We ran r2SCAN meta-GGA on the (100) surface of Na2BaMo2O8 (C2/c) and found that its surface formation energy is 0.3 J/m².
We ran r2SCAN meta-GGA on Ru2ScSi2 (I4/mmm) and found that its ρ is 6.43 g/cm^3, its formation energy with respect to competing phases is 26 meV atom⁻¹, its cohesive energy of the solid is 6.04 eV atom⁻¹ and its electronic DOS g(EF) is 0.48 per eV per atom.
We ran r2SCAN meta-GGA on SnBi2PbBa4O12 (R-3) and found that its ρλ is 42.7 10⁻¹⁶ Ω m², its minimum ρλ over the transport axes is 39.3 10⁻¹⁶ Ω m², its (ρλ)_max (worst axis) is 51.5 10⁻¹⁶ Ω m² and its majority-minus-minority spin polarisation of the current is 0.00 %.
We ran r2SCAN meta-GGA on a NiTaHf(111) slab (P4/mbm) (without spin polarization) and found that its electron work function is 4.0 eV.
When BiInNa (P4/nmm) is calculated with r2SCAN+rVV10, from the optical spectrum, the Drude plasma frequency is 4.56 eV.
When Sc2TiO5 (Cmcm) is calculated with r2SCAN meta-GGA, the cell volume per atom is 12 A^3/atom.
We ran DD-r2SCANH with spin-orbit coupling on GaNaTe2 (Pmc21) and found that its computed band gap is 1.6 eV.
When a GaCuGeSiAs2P2(20-3) slab (P1) is calculated with r2SCAN meta-GGA (remark: may be polar), the surface formation energy is 0.9 J/m².
When Ga3AsP3H3 (Cmc21) (without spin polarization) is calculated with HSEsol, the computed min. direct gap is 1.65 eV and the ρ is 3.67 g/cm^3.
We ran r2SCAN+rVV10 on hexagonal GaTe (temperature: 300, grain: 50) and found that its r2SCAN BTE lattice thermal conductivity along c at 300 K is 1.77 W/m-K and its lattice thermal conductivity relative to bulk for a grain size of 50 nm at 300 K (dispersion-corrected r2SCAN) is 34 %. When GaTe (C2/m) is measured, the thermal conductivity is 8 W/(m K) (single crystal, 300 K, laser flash).
We ran r2SCAN meta-GGA on Heusler LiAg2Sn (Fm-3m) and found that its majority-minus-minority spin polarisation of the current is 0.00 %, its lowest intraband plasma frequency over all polarization directions is 7.19 eV, its largest plasma energy ħω_p along any direction is 7.19 eV, its ρλ is 12.1 10⁻¹⁶ Ω m², its minimum ρλ over the transport axes is 12.1 10⁻¹⁶ Ω m² and its (ρλ)_max (worst axis) is 12.1 10⁻¹⁶ Ω m².
When SnNa2GeBr6 (R3) is calculated with r2SCAN+rVV10, the ρ is 3.72 g/cm^3, the formation energy with respect to competing phases is 30 meV atom⁻¹ and the cohesive energy of the solid is 2.98 eV atom⁻¹.
We ran r2SCAN meta-GGA on Re4MoN3 (P63/mmc) and found that its formation energy with respect to competing phases is 51 meV atom⁻¹ and its electronic DOS g(EF) is 0.31 per eV per atom.
We ran r2SCAN meta-GGA on GaBa2KO4 (Pnma) and found that its ρ is 5.24 g/cm^3, its formation energy with respect to competing phases is -13 meV atom⁻¹ and its cohesive energy of the solid is 4.80 eV atom⁻¹.
We ran r2SCAN meta-GGA on CuBS2 (R3c) and found that its cell volume per atom is 18 A^3/atom.
When SnPt3O8 (P2/m) (temperature: 300) is calculated with r2SCAN meta-GGA, the r2SCAN Boltzmann-transport lattice thermal conductivity κl along the best-conducting direction at 300 K is 104.41 W/m-K, the r2SCAN-BTE orientationally averaged lattice thermal conductivity at 300 K in the isotopically pure limit is 53.23 W/m-K, the four-phonon scattering rate of heat-carrying phonons normalized to their total rate at 300 K (Boltzmann equation, r2SCAN functional) is 4.5 %, the mean free path above which phonons carry half of the heat at 300 K (Boltzmann transport, r²SCAN) is 116.4 nm, the lattice thermal conductivity along the a axis at 300 K from the Boltzmann transport equation with r2SCAN is 16.99 W/m-K and the lattice thermal cond. κ_latt ∥ b (T = 300 K, r2SCAN, Boltzmann eq.) is 104.41 W/m-K.
When In2MgTe4 (R-3m) is calculated with r2SCAN meta-GGA, the computed Kane energy parameter of the lowest vertical band-to-band transition is 1.04 eV.
We ran DFT-LDA on c-BN and found that its magnetization M is 0.0 μ_B/atom.
We ran r2SCAN meta-GGA on Ba2C6N (P-3m1) and found that its cell volume per atom is 15 A^3/atom.
When IrTe2 (Pnma) is calculated with r2SCAN meta-GGA, the shear modulus is 45 GPa and the Young's modulus (Y) is 114 GPa.
We ran r2SCAN meta-GGA on Fe4Mn3VTiSi3 (P3m1) and found that its bulk modulus is 219 GPa.
When InNaSe2 (R-3m) is calculated with r2SCAN meta-GGA, the ε_inf is 6.48.
When ZnTeSeO5 (Cc) is calculated with r2SCAN+rVV10, the magnetization M is 0.0 μ_B/atom.
When Cs6Al4O10 (Imm2) is calculated with r2SCAN meta-GGA, the cell volume per atom is 21 A^3/atom.
When SnBe2SiP4 (I-4) (temperature: 300, mass of: Sn, mass: 28.1) is calculated with Boltzmann equation in r2SCAN, with Sn's mass set to 28.1, the relative coherence contribution to the lattice thermal conductivity at 300 K (BTE, r2SCAN, one element's mass changed) is 0.17 %, the 4-phonon to total scattering rate ratio τ_4ph⁻¹/τ_tot⁻¹ for heat-carrying modes with one element's mass rescaled (phonon BTE, r2SCAN, 300 K) is 5.2 %, the Λ50 at 300 K (phonon BTE, r2SCAN, mass of one element changed) is 349.5 nm, the κL along a at 300 K (BTE, r2SCAN, one element's mass modified) is 75.73 W/m-K, the κL along b at 300 K (r2SCAN, phonon BTE, modified mass for one element) is 75.73 W/m-K and the κph ∥ c (300 K, phonon BTE, DFT-r2SCAN, modified mass for one element) is 66.81 W/m-K.
When Sr11O9 (R-3m) is calculated with r2SCAN+rVV10, the cell volume per atom is 20 A^3/atom.
When InHf6N4 (R-3m) (no spin) is calculated with r2SCAN meta-GGA, the ρ is 12.94 g/cm^3, the cohesive energy of the solid is 6.89 eV atom⁻¹ and the electronic DOS g(EF) is 0.255 per eV per atom.
When Ni2V2TeSeBr4 (P3m1) is calculated with r2SCAN meta-GGA, the computed band gap is 0.0 eV.
When PtSb2Te5 (P-3m1) is calculated with r2SCAN+rVV10, the ρ is 7.45 g/cm^3, the formation energy with respect to competing phases is 27 meV atom⁻¹, the cohesive energy of the solid is 3.24 eV atom⁻¹ and the electronic DOS g(EF) is 0.08 per eV per atom.
We ran r2SCAN+rVV10 on Cu2GeTe2Se (Imm2) and found that its bulk modulus is 62 GPa.
When MgO2 (I4/mcm) is calculated with r2SCAN meta-GGA, the shear modulus is 66 GPa and the Young's modulus (Y) is 174 GPa.
We ran r2SCAN meta-GGA on a Ta2CaO6(110) slab (P42/mnm) and found that its surface formation energy is 1.1 J/m².